Computed values

With DFT (r2SCAN), we obtain for a two-dimensional crystal of WVS4 (biaxial strain ε_∥ = -3%) a theoretical band gap E_g of 0.0 eV.

With DFT (PBEsol), we obtain for Au2GaAl3 (Pmmm) (at 6 GPa) (remark: doubtful: it relaxed to a cell whose proportions differ from the given one's by over 8%) a theoretical band gap E_g of 0.0 eV.

With GW (G0W0@PBEsol), we obtain for rhombohedral ZrRuN2 (R-3m, no. 166) a theoretical band gap E_g of 0.9 eV.

Calculations on GaVO4 (Cmmm) with DFT (PBE) yield a theoretical band gap E_g of 0.5 eV.

Measurements on unstrained LaCrGe3 (hexagonal, P63/mmc) find a band gap of 0 eV (metallic, no gap). With DFT (PBEsol), we obtain for LaCrGe3 (P63/mmc) (-1.5% biaxial strain in the (10-10) plane) a theoretical band gap E_g of 0.0 eV.

With GW (G0W0@PBE), we obtain for SnGeO4 (I-4m2) a theoretical band gap E_g of 2.7 eV.

With HSE06@PBE, we obtain for BGaAl2Sb4 (Cm) a theoretical band gap E_g of 0.6 eV.

With B3LYP, we obtain for cubic ZrGeSi4N8 (F-43m, no. 216) a theoretical band gap E_g of 4.8 eV.

With PW91, we obtain for SnCd2ZnO4 (P3m1) a theoretical band gap E_g of 0.0 eV.

Calculations on GaAl3P2As2 (Pm) (+2.4% uniaxial strain along [001]) with LDA (VWN) yield a theoretical band gap E_g of 1.0 eV.

With WC, we obtain for monoclinic MgH4O2Cl2 (C2/m, no. 12) (+1.12% [001]/[010] shear strain) a theoretical band gap E_g of 5.4 eV.

With DFT (r2SCAN), we obtain for cubic Cs2SnI6 (cesium hexaiodostannate) (Fm-3m, no. 225) a theoretical band gap E_g of 0.5 eV.

Measurements on BN (F-43m) find a band gap of 6.4 eV (cubic). Calculations on BN (F-43m) with hybrid DFT (HSE06) yield a theoretical band gap E_g of 5.9 eV.

Experimentally, unstrained CuAlCl4 (P-42c) has an optical gap of 4.3 eV (powder, diffuse reflectance edge). With PBE+D3(BJ), we obtain for monoclinic CuAlCl4 (copper(I) tetrachloroaluminate) (P2/m, no. 10) (-2.4% [100] uniaxial strain) a theoretical band gap E_g of 1.8 eV.

With HSEsol, we obtain for monoclinic Sn4S3Se5 (Cm, no. 8) a theoretical band gap E_g of 1.2 eV.

With DFT (PBE), we obtain for CaF2-type nickel disilicide (biaxially strained by +1.2% in the (001) plane) a theoretical band gap E_g of 0.0 eV.

Experimentally, Cu2Se (phase not stated) has a band gap of 1.4 eV (300 K, indirect). Calculations on Cu2Se (R-3m) with hybrid DFT (HSE06) yield a theoretical band gap E_g of 1.6 eV.

With PBEsol+D3(BJ), we obtain for Sb2SSeI2 (Pmn21) (-3% biaxial strain in the (001) plane) a theoretical band gap E_g of 1.3 eV.

With DFT (PBE), we obtain for rhombohedral Pb2SnTiO6 (R3m, no. 160) (+2% biaxial (0001) strain at constant perpendicular cell length) a theoretical band gap E_g of 2.4 eV.

Calculations on monoclinic LaLuNb2O8 (C2, no. 5) with HSE06@PBE yield a theoretical band gap E_g of 5.5 eV.

Calculations on trigonal Ge2Si3C5 (P3m1, no. 156) with hybrid DFT (HSE06) yield a theoretical band gap E_g of 2.7 eV.

Calculations on Pb3Si3N8 (R-3m) with revPBE yield a theoretical band gap E_g of 0.0 eV.

Calculations on cubic YHg (Pm-3m, no. 221) (biaxially strained by +1% in the (001) plane) with rSCAN yield a theoretical band gap E_g of 0.0 eV.

With HSE06@PBE, we obtain for GaAlN2 (Pm) a theoretical band gap E_g of 4.4 eV.